How well do first-principles methods describe NaFeAs (P4/nmm)?

Bulk modulus: calculated: PBEsol 51.85 GPa; PET-OMAD-S (machine-learned potential) 48.47 GPa; r²SCAN 47 GPa | measured: 52.3 GPa (powder, synchrotron X-ray diffraction below 2.1 GPa)
Néel temperature: calculated: r2SCAN linear response, Monte Carlo 166 K | measured: 41 K
Lattice constant a: calculated: PBEsol 3.867 Å; PBE 3.954 Å | measured: 3.949 Å (tetragonal, powder, diffraction); 3.945 Å (tetragonal, above structural transition at 52 K); 3.949 Å (anti-PbFCl structure, Na-deficient)
Lattice constant c: calculated: PBEsol 6.846 Å; PBE 6.978 Å | measured: 7.052 Å (298 K, powder X-ray diffraction); 7.056 Å (single crystal, X-ray diffraction); 7.04 Å (tetragonal, powder, diffraction)
Highest zone-center phonon (calculated without LO-TO splitting): calculated: PET-OMat-S (machine-learned potential) 276.3 cm⁻¹; PET-OMAD-S (machine-learned potential) 304.4 cm⁻¹; r²SCAN 257 cm⁻¹; PBEsol 313.4 cm⁻¹ | measured: 281 cm⁻¹ (single crystal, polarised Raman scattering)